Simulation summary

We ran r2SCAN+rVV10 on tetragonal bismuth oxyiodide in #129 and found that its atomic volume is 24.5 Å3/atom. Experiment gives BiOI (P4/nmm) a volume of 24.34 Å³/atom (295 K, diffraction).

We ran HSEsol on C14 NbMn₂ and found that its atomic volume is 15.7 Å3/atom.

When CsMnBr₃ (cesium manganese bromide) in #194 is calculated with rVV10, the atomic volume is 31.9 Å3/atom. Experimentally, CsMnBr3 (P63/mmc) has a volume of 32.76 Å³/atom (diffraction).

We ran BLYP on hafnium indium carbide MAX phase and found that its atomic volume is 18.5 Å3/atom.

When calcium magnesium orthosilicate olivine is calculated with optB88-vdW, the atomic volume is 12.3 Å3/atom. Experiment gives it a volume of 12.24 Å³/atom (diffraction).

We ran DFT (PBEsol) on BaTi₅O₁₁ (barium pentatitanate) in #14 and found that its atomic volume is 11.7 Å3/atom. In the lab, it shows a volume of 11.77 Å³/atom (diffraction).

When V2CAs in P63/mmc is calculated with B3LYP, the atomic volume is 11.9 Å3/atom.

When LaCuOTe (lanthanum copper oxytelluride) in #129 is calculated with vdW-DF-cx, the atomic volume is 19.7 Å3/atom.

We ran revTPSS on Rb (rubidium) in #229 and found that its atomic volume is 92.8 Å3/atom. As measured, it has a volume of 88.14 Å³/atom (77 K, diffraction).

When Sr₃Cu₂Sc₂O₅S₂ in #139 is calculated with PBE+D3, the atomic volume is 15.1 Å3/atom. In experiments on Sr3Cu2Sc2O5S2 (I4/mmm), the volume is 15.42 Å³/atom (diffraction).

When vanadium aluminum carbide MAX phase in #194 is calculated with BLYP, the atomic volume is 12.4 Å3/atom.

We ran DFT (PBE) on LaIr₃ in #166 and found that its atomic volume is 18.8 Å3/atom.